Calculated properties

Na2YSe2F (Cmmm) | DFT-PBEsol | calculated smallest valence-to-conduction band gap at the same k-point 1.521 eV
Sc3AlN4 (Cmmm) | DFT-PBEsol | average volume per atom 10.5 Å³ per atom
La$_{2}$MnSe$_{2}$Te$_{2}$, free-standing 2D crystal | DFT (LDA) | harmonic mean of the directional hole effective masses 0.434 m0 | maximum site-projected spin moment 4.368 μ_B
BiTi$_{8}$O$_{7}$ (Cmmm), +1.2% (001) biaxial strain | MACE-MPA-0 (machine-learned potential) | average volume per atom 12.9 Å³ per atom
Zr$_{2}$CTe (P6$_{3}$/mmc) | LDA (VWN) | electronic density of states near the Fermi level (within about 0.2 eV) 0.249 states/eV per atom
Mg3SSeTe (P3m1) | PET-OMat-S (machine-learned potential) | elastic stiffness constant C$_{44}$ 12.20 GPa | ν (Hill average) 0.344 | longitudinal sound speed in the polycrystalline material 4.466 km/s | polycrystalline shear wave velocity 2.178 km/s | θ$_{D}$ from the mean sound velocity 240.1 K
Al$_{2}$LuYO$_{6}$ (P$\bar{3}$m1), -1.2% (0001) biaxial strain | MACE-MPA-0 (machine-learned potential) (remark: without LO-TO splitting) | top zone-centre optical mode 806 1/cm
Li$_{2}$O$_{3}$ (Pn$\bar{3}$m), at the lattice parameters of Ag$_{2}$O$_{3}$ | DFT-r2SCAN (remark: doubtful) | electronic density of states near the Fermi level (within about 0.2 eV) 0.628 states/eV per atom
Al$_{4}$AsP$_{3}$ (P$\bar{4}$3m) | DFT-PBE | harmonic mean of the directional hole effective masses 0.312 m0 | G$_{H}$ 46.26 GPa | isotropic Young's modulus in the Voigt–Reuss–Hill (VRH) scheme 115.9 GPa | elastic stiffness constant C$_{11}$ 120.4 GPa | elastic stiffness constant C$_{12}$ 56.91 GPa
SnMg$_{2}$SiN$_{4}$ (I$\bar{4}$) | PBE+D3 | conduction-band effective mass 0.27 m0
rocksalt yttrium arsenide (Fm$\bar{3}$m) | PET-OMat-S (machine-learned potential) | bulk elastic modulus 74 GPa
CrV$_{2}$O$_{6}$ (I$\bar{4}$2m) | DFT-PBE | formation energy per atom -1.92 eV per atom
Mg2SnS3 (Immm) | DFT-PBE | formation energy per atom -1.01 eV per atom
Pb$_{2}$SnS$_{3}$ (Immm) | DFT-HSE06 (remark: doubtful: the step to a band edge, which was taken from another method's bands, may not hold here) | calculated band-gap energy 0.00 eV
PbNb2O6 (R3), +1% biaxial strain in the (0001) plane | DFT-PBE | length of lattice vector a 10.74 Å | c lattice constant 11.83 Å | density ρ 6.189 g cm⁻³ | average nearest-neighbor distance 1.974 Å | minimum first-shell distance around O 1.819 Å | longest center-to-vertex distance in the O coordination polyhedron 2.340 Å; vs measured: unstrained PbNb2O6 (phase not stated): density = 6.6 g/cm³ (298 K)
NbTa$_{2}$N$_{3}$ (Cm), -0.8% (001) biaxial strain | DFT-PBE | length of lattice vector a 7.664 Å | lattice constant b 2.931 Å | c lattice constant 5.904 Å | density ρ 12.71 g cm⁻³ | average nearest-neighbor distance 2.219 Å | minimum first-shell distance around Ta 2.215 Å
AgCu5I6 (Pm), -0.75% uniaxial strain along [010] | PBE+D3+SOC | conduction-band effective mass 0.16 m0
Zn$_{17}$La$_{2}$ (R$\bar{3}$m) | DFT-r2SCAN | average volume per atom 16.3 Å³ per atom; vs measured: volume = 16.89 Å³/atom (diffraction)
Ti3C2F (P-4m2), +2.25% shear strain between [100] and [001] | DFT-PBEsol | electronic density of states near the Fermi level (within about 0.2 eV) 0.884 states/eV per atom | E$_{strained}$ − E$_{unstrained}$ 1.174 meV atom⁻¹ | shear stress σ$_{s}$ 1.480 GPa
Sn$_{2}$Cu$_{5}$Ag (Pm), +1% (010) biaxial strain | PET-MAD-S 1.6 (machine-learned potential) | E$_{strained}$ − E$_{unstrained}$ 1.285 meV atom⁻¹ | mean in-plane normal stress in the tension-positive convention 1.293 GPa
WMoN2 (P3m1) | PET-OMAD-S (machine-learned potential) (remark: without LO-TO splitting) | top zone-centre optical mode 632 1/cm
MoW$_{3}$Se$_{6}$Te$_{2}$ (P$\bar{6}$m2) | DFT-r2SCAN (remark: doubtful: it includes the strain energy of another functional's geometry) | formation energy per atom -0.50 eV per atom
W$_{2}$MoN$_{3}$ (P$\bar{6}$2c), +1% (11$\bar{2}$0) biaxial strain | DFT-PBEsol | length of lattice vector a 4.960 Å | c lattice constant 5.777 Å | density ρ 13.76 g cm⁻³ | out-of-plane strain normal to (11$\bar{2}$0) -0.704 %
Na5AuO2S (P4/mmm), -0.8% biaxial strain in the (001) plane | PET-OMAD-S (machine-learned potential) | E$_{strained}$ − E$_{unstrained}$ 0.571 meV atom⁻¹ | mean in-plane normal stress in the tension-positive convention -0.599 GPa
Ga2AlSb3 (I-4m2) | DFT-PBEsol | average volume per atom 28.8 Å³ per atom
Al$_{3}$Ga$_{5}$Se$_{8}$ (P3m1), +1% (0001) biaxial strain | r2SCAN+D3(BJ) | harmonic mean of the directional hole effective masses 0.406 m0 | E$_{strained}$ − E$_{unstrained}$ 1.878 meV atom⁻¹ | mean in-plane normal stress in the tension-positive convention 1.203 GPa
CdZn2O3 (Cm) | GLLB-SC | calculated smallest valence-to-conduction band gap at the same k-point 1.519 eV
Mg$_{2}$BVO$_{6}$ (R3) | DFT-HSE06 | calculated smallest valence-to-conduction band gap at the same k-point 4.570 eV
SnZn$_{2}$GeO$_{6}$ (R3) | DFT-r2SCAN | conduction-band effective mass 0.21 m0
Al$_{4}$GaBN$_{6}$ (P3m1) | PET-OMat-S (machine-learned potential) (remark: without LO-TO splitting) | top zone-centre optical mode 1103 1/cm
Al$_{2}$In$_{2}$NAs$_{3}$ (R3m) | DFT (LDA) | density ρ 5.005 g cm⁻³ | average nearest-neighbor distance 2.337 Å | length of lattice vector a 3.926 Å | c lattice constant 38.95 Å | average N-site bond length (4 nearest neighbors) 2.282 Å
Mn3SnC (Pm-3m), +1% biaxial strain in the (001) plane | DFT-PBEsol | magnetic moment per atom 0.68 Bohr magnetons per atom; vs measured: unstrained Mn3SnC (cubic antiperovskite, Pm-3m): saturation moment per atom = 0.234 μB (powder, 5 K, SQUID magnetization)